Simulation summary

We ran r²SCAN on Na2ZrF6 (P-31m) and found that its formation energy from the elements is -3.63 eV/atom.
We ran r²SCAN on YB7O12 (P-3) and found that its theoretical band gap is 4.93 eV.
We ran r2SCAN+rVV10 on Tl2Hg3Se4 (C2/c) and found that its lowest Γ-point optical vibrational wavenumber is 19 cm-1 and its highest Γ-point phonon frequency including LO–TO splitting is 238 cm-1.
As measured, KAg3Se2 (C2/m) has an optical gap of 1.0 eV (roughly, an indirect gap, at an unstated temperature, by UV–vis spectroscopy). When KAg3Se2 (P-3m1) is calculated with HSE06, the theoretical band gap is 2.36 eV.
When silicon disulfide (P42/nmc) is calculated with r2SCAN+rVV10, the energy separation to the next band at the valence band maximum is 0.06 eV, the minimum energy separation to the next conduction band for states near the CBM is 0.06 eV and the minimum splitting between the top two valence bands near the VBM is 0.00 eV.
We ran r2SCAN+rVV10 on HgCdS2 (C2/c) and found that its magnetic moment per atom is 0.00 Bohr magnetons per atom.
When GaNH2 (P-3m1) is calculated with r2SCAN+D4, the volume per atom is 10.5 Å^3/atom.
We ran r2SCAN, for the best-conducting or the mean polarisation on Nb2Se (P4/nmm) (remark: above a zero of ε1 at 0.82 eV that is too damped to count) and found that its first plasmon energy Ep (best-conducting or mean polarisation) is 21.21 eV.
We ran r2SCAN+rVV10 on Cs2SeS (Imm2) and found that its ρ is 3.53 g/cm^3 and its cohesive energy is 2.96 eV/atom.
When Hg2O (C2/c) (temperature: 600, doping: 20) is calculated with a constant relaxation time in r2SCAN with spin-orbit coupling, the S (n-type, 10²⁰ cm⁻³, 600 K, constant τ) is -99 μV/K and the CRTA Seebeck coefficient α at a p-type carrier density of 10²⁰ cm⁻³ and 600 K is 241 μV/K.
When Nb3N4 (P63/m) is calculated with r²SCAN, the solar absorptance of a flat surface is 54 %, the −Re(ε)/Im(ε) at a wavelength of 800 nm is 0.00, the optical reflectivity at a wavelength of 800 nm is 49 %, the luminous transmittance in daylight (10 nm film) is 38 %, the absolute reflectance anisotropy between polarizations at 800 nm is 1 points and the second-largest principal plasma energy ħω_p as a fraction of the largest is 1.
Experimentally, Mn3B4 (Immm) has an ordered moment of 2.92 μB (orthorhombic, for Mn, 4.2 K, Mn I site). When Mn3B4 (Immm) is calculated with r²SCAN, the max. atomic moment is 2.45 μ_B, the volume magnetization μ0M is 1.44 T, the absolute spin polarisation at the Fermi level is 14 % and the energy of the lowest non-ferromagnetic order relative to the ferromagnetic state is 34.4 meV per magnetic atom.